Q: What does PBEsol+D3 give for trigonal Se [P3221] (+1.6% biaxial strain in the (0001) plane)?
A: The V/N is 24.1 Å3/atom.
In experiments on unstrained Se (P3121), the volume is 27.26 Å³/atom (diffraction).